First-principles data

Crystal  Space group  Case  Method  Remark  Result  measured
zinc-blende germanium carbide  -  -  LDA  -  θ_D from the mean sound velocity 762.0 K  -
ZrHfSr2O6(100) surface  I4/m  film thickness 11.6 Å  PBE  -  electron affinity (EA) 2.10 eV  -
InSc6N7  Immm  neutral point defect V_Sc (site 3 of 3), calculated in a cell of 28 atoms  PBE  -  average outward breathing displacement of the defect's nearest neighbours 0.154 Å; largest host-atom relaxation distance 0.162 Å  -
In4Al2P5Sb  Pm  -  PBE+D3  -  calculated band-gap energy 0.16 eV  -
rutile stannic oxide  -  -  SCAN  -  calculated band-gap energy 1.58 eV  band gap 3.5 eV (approximate)
Hf2Zr3N5  C2/m  neutral N vacancy (next to 6 Hf), 30-atom cell, from the pure elements  r2SCAN  doubtful: it includes the strain energy of another functional's geometry  formation energy 3.58 eV  -
ZrHf3Ca4Te12  P-1  -  r2SCAN  doubtful: it includes the strain energy of another functional's geometry  heat of formation -1.27 eV/atom  -
HfSiC2  R3m  -  PBEsol  -  lattice constant a 3.279 Å; unit-cell edge length c 16.69 Å; density 7.392 g/cm³; average distance from each atom to its closest neighbor 1.963 Å; minimum interatomic distance 1.891 Å  -
Co2PtPdNi8  Pm  -  PBE  -  density 10.46 g/cm³; average distance from each atom to its closest neighbor 2.459 Å; lattice constant a 5.117 Å; unit-cell edge length b 3.589 Å; unit-cell edge length c 8.072 Å; angle between the a and c axes of the conventional cell 107.9 degrees  -
AlBN2(11-20) surface  P3m1  film thickness 5.7 Å  r2SCAN  -  electron affinity (EA) 2.49 eV  -
Ag3CuLi4S4  I-42m  -  PBEsol  -  density 4.569 g/cm³; average distance from each atom to its closest neighbor 2.468 Å; lattice constant a 5.805 Å; unit-cell edge length c 11.72 Å; average nearest-neighbor distance around Cu (CN = 10) 2.722 Å; average nearest-neighbor distance around Ag (CN = 10) 2.770 Å  -
CsCl-type iron rhodium(110) surface  -  film thickness 4.2 Å  PBEsol  -  surface formation energy 2.17 J m⁻²  -
B2NP  R3m  point defect Se_P, on 1 of 7 sublattice sites  GFN1-xTB (tight binding)  doubtful: it relaxed to a cell whose proportions differ from the given one's by over 8%  calculated width of the largest electronic gap close to E_F 0.796 eV; calculated energy gap between occupied and unoccupied states 0.000 eV  -
SnZrSr2O6  I4/m  -  PBE  -  static dielectric constant κ 28.7  -
tausonite (strontium titanium oxide)  -  -  PBEsol  -  G_H 117.9 GPa; isotropic Young's modulus in the Voigt–Reuss–Hill (VRH) scheme 291.9 GPa; elastic stiffness constant C11 350.5 GPa; elastic stiffness constant C12 103.9 GPa; elastic stiffness constant C44 114.3 GPa  shear modulus 116.78 GPa (perovskite, cubic, 298 K, Hill average of single-crystal constants, ultrasonic pulse), Young's modulus 285 GPa, C11 319 GPa (cubic perovskite, 298 K), C12 100.64 GPa (cubic, single crystal, 298 K), C44 124 GPa (cubic perovskite, 298 K)
defect chalcopyrite cadmium gallium selenide  -  neutral point defect V_Cd, 35-atom supercell, elemental reference states  SevenNet-l3i5 (machine-learned potential)  -  formation energy 2.63 eV  -
Ti2ZrO(100) surface  Cmmm  film thickness 7.0 Å  r2SCAN  -  calculated band-gap energy 0.00 eV  -
ordered Ba0.5Sr0.5Si2  I-4m2  -  LDA  -  calculated band-gap energy 0.00 eV  -
Ga2Te3 (digallium tritelluride)  Cc  (010) surface, film thickness 14.2 Å  RPBE  -  electron affinity (EA) 4.04 eV  -
α-diplatinum silicide(101) surface  -  film thickness 9.8 Å  rev-vdW-DF2  -  vacuum work function 5.28 eV  Pt2Si (I4/mmm): work function 5.6 eV
WS2 (tungsten disulphide)  -  sheet  revPBE  -  electron affinity (EA) 3.67 eV  -
WTaO4(010) surface  Cmmm  film thickness 7.1 Å  PBE  doubtful  density of states within about 0.2 eV of the Fermi energy 0.408 states/eV per atom  -
Mn2ZnAl  P4/mmm  -  PBEsol  -  elastic stiffness constant C12 46.58 GPa; elastic stiffness constant C13 114.7 GPa; elastic stiffness constant C33 160.0 GPa; elastic stiffness constant C44 127.4 GPa; largest single-site spin moment (m_max) 2.448 μ_B; Poisson's ratio (Voigt–Reuss–Hill average) 0.262  -
CuNiCo(11-20) surface  P3m1  film thickness 4.9 Å  PBEsol  -  net magnetic moment μ 0.81 μB per atom  -
In5PAs4  I-4m2  (100) surface, 8.6 Å film  r2SCAN  -  ionization potential (IP) 5.18 eV  -
ordered Ge0.75Si0.25(010) surface  Imm2  6.5 Å layer with hydrogen surface passivation  r2SCAN  -  electron affinity (EA) 3.52 eV  -
CrB (chromium monoboride)  -  (001) film, thickness: approx. 7 Å  LDA  doubtful  vacuum work function 4.94 eV  -
NbTi3Si8  Amm2  point defect As_Si (next to 2 Nb, 4 Si and 2 Ti), with 12.5% arsenic  PBEsol  -  density of states within about 0.4 eV of the Fermi energy 0.434 states/eV per atom  -
ZrSiC2(010) surface  Pmc21  film thickness 18.7 Å  PBEsol  doubtful  vacuum work function 3.51 eV  -
Ta3NbC4  Cmmm  Cl substituting for C (next to 1 Nb and 5 Ta), 1 in 16  vdW-DF  -  density of states within about 0.4 eV of the Fermi energy 0.355 states/eV per atom  -
SnNaSb(10-10) surface  P63mc  film thickness 3.7 Å  PBE  doubtful: it includes the strain energy of another functional's geometry  surface formation energy 0.38 J m⁻²  -
ZrGeO4  I41/a  (001) surface, 7.9 Å film  PBE0@PBE  -  calculated band-gap energy 6.60 eV  -